First-principles data

SrAlSi (space group P-6m2), Sb_Si center, 1 out of 8 | GGA-PBEsol | density of electronic states g(E) within roughly 0.4 eV on either side of the Fermi level 0.417 states/eV per atom
InAlN2 (space group P3m1), neutral V_N center (site 1 of 8), 48-atom supercell | GGA-PBE | calculated HOMO-LUMO gap 0.000 eV
ZrTa4C5 (space group I4/m), N_C center (next to 4 Ta and 2 Zr), 1 out of 15 | GGA-PBEsol | substitutional energy -1.5 eV
ScSnGeSbSe5 (space group P3m1) | GGA-PBEsol | harmonic average of the effective mass of holes over crystal directions 0.509 m_e
PtNiCuAl3 (space group R3m) | GGA-PBEsol | enthalpy of formation -0.3 eV atom⁻¹
thortveitite-type yttrium pyrosilicate | SevenNet-0+D3(BJ) (machine-learned potential) | mean atomic volume 13 Å^3/atom [expt.: volume = 12.92 Å³/atom (280 K, diffraction)]
PbSi5 (space group P3m1), (11-20) surface, 6.0 Å film | GGA-PBEsol | surface energy σ 0.9 J m-2
CuInAl (space group F-43m), (110) surface, 10.8 Å film | GGA-PBE (remark: doubtful) | density of electronic states g(E) within roughly 0.2 eV on either side of the Fermi level 0.337 states/eV per atom
VMo3N4 (space group P-3m1), neutral Mo_V center, 32-atom cell, chemical potentials of the pure elements | vdW-DF (remark: doubtful: it includes the strain energy of another functional's geometry) | formation energy E_f 1.9 eV
La2Sn (space group P6_3/mmc) | GGA-PBE (remark: doubtful) | density of electronic states g(E) within roughly 0.4 eV on either side of the Fermi level 1.391 states/eV per atom
Cd2Zn3O5 (space group Cm), Cl_O center (site 2 of 5), 1 out of 15 | GGA-PBE | substitutional energy 1.1 eV
(001) rutile hafnia surface, slab thickness = 8.0 Å | WC (remark: doubtful: it includes the strain energy of another functional's geometry) | surface energy σ 2.2 J m-2
Al2PAs (space group R3m), (11-20) surface, 13.8 Å film | PW91 | CBM depth below vacuum 4.6 eV
Ta2VS6, atomically thin sheet | r²SCAN (remark: doubtful) | E_vac − E_VBM 6.0 eV
(110) Heusler Ni2MnSn surface (space group Fm-3m), slab thickness = 8.6 Å | GGA-PBE | magnetic moment 1.1 μB per atom
HfSiC2 (space group P6_3mc) | HSE06@PBE | calculated VBM–CBM gap 1.8 eV
Th2Cu (space group I4/mcm), neutral Cu_Th center, thorium-rich, 24 atoms/cell | r²SCAN | formation energy E_f 1.9 eV
(110) cesium iodide surface (space group Fm-3m), slab thickness = 8.3 Å | GGA-PBEsol | E_vac − E_VBM 5.0 eV [expt.: CsI (Pm-3m): ionisation energy = 6.45 eV (photoelectric threshold)]
(11-20) HfWN2 surface (space group P-6m2), slab thickness = 8.8 Å | vdW-DF-cx | density of electronic states g(E) within roughly 0.2 eV on either side of the Fermi level 0.454 states/eV per atom
fcc rhodium metal, neutral He_i center, 27-atom cell, chemical potentials of the pure elements | GGA-PBEsol | formation energy E_f 5.2 eV
ScRu, (110)-cut slab, approximately 9 Å thick, with Ti on the outermost Sc sites | PBE+SOC | density of electronic states g(E) within roughly 0.2 eV on either side of the Fermi level 0.871 states/eV per atom
In3AlN4 (space group P3m1), Zn substituting for Al, 1 in 4 | HSE (remark: doubtful) | total magnetic moment per cell 0.000 μ_B | maximum local spin moment 0.000 μ_B
palladium, (111)-cut slab, approximately 11 Å thick, with Co on the outermost Pd sites | GGA-PBEsol | density of electronic states g(E) within roughly 0.2 eV on either side of the Fermi level 1.251 states/eV per atom | spin polarization around the Fermi energy -68.75 % | maximum local spin moment 2.034 μ_B
Ta5NbN6 (space group Pm), neutral C interstitial, 24-atom cell | GGA-PBE | density of electronic states g(E) within roughly 0.4 eV on either side of the Fermi level 0.153 states/eV per atom
(010) NiAuSn8 surface (space group C222), slab thickness = 11.6 Å | LDA | work function 4.2 eV
ScGaAlN3 (space group P3m1), Mg_Sc center, 1 out of 4 | GGA-PBE | a 3.034 Å | unit cell dimension c 7.396 Å | average bond length at the dopant site (6 nearest neighbors) 2.205 Å | change in cell volume per atom -1.050 %
rock salt lithium chloride | RPBE+D3 | ⟨ε∞⟩ 2.902 | directionally averaged long-wavelength refractive index 1.703 | optical birefringence (extraordinary minus ordinary) 0.000 [expt.: electronic permittivity = 2.75 (optical), refractive index = 1.662 (at 589.3 nm, immersion method)]
ZrSn2S6 (space group C2/m), sheet, 1 layer | PET-OMat-S+D3(BJ) (machine-learned potential) | energy of cleavage 0.3 J m-2
Ni3C (space group R-3c) | r²SCAN (remark: doubtful: it includes the strain energy of another functional's geometry) | enthalpy of formation 0.0 eV atom⁻¹ [expt.: Ni3C (hexagonal, R-3c): formation enthalpy = 36 kJ/mol (298 K)]
(010) CoPtSi2 surface (space group Pmc2_1), slab thickness = 11.8 Å | GGA-PBEsol | work function 4.8 eV
(11-20) MoSiC2 surface (space group R3m), slab thickness = 9.3 Å | GGA-PBE | work function 4.6 eV
SnSi2GeO8 (space group C2) | MACE-MPA-0 (machine-learned potential) | bulk modulus B 18 GPa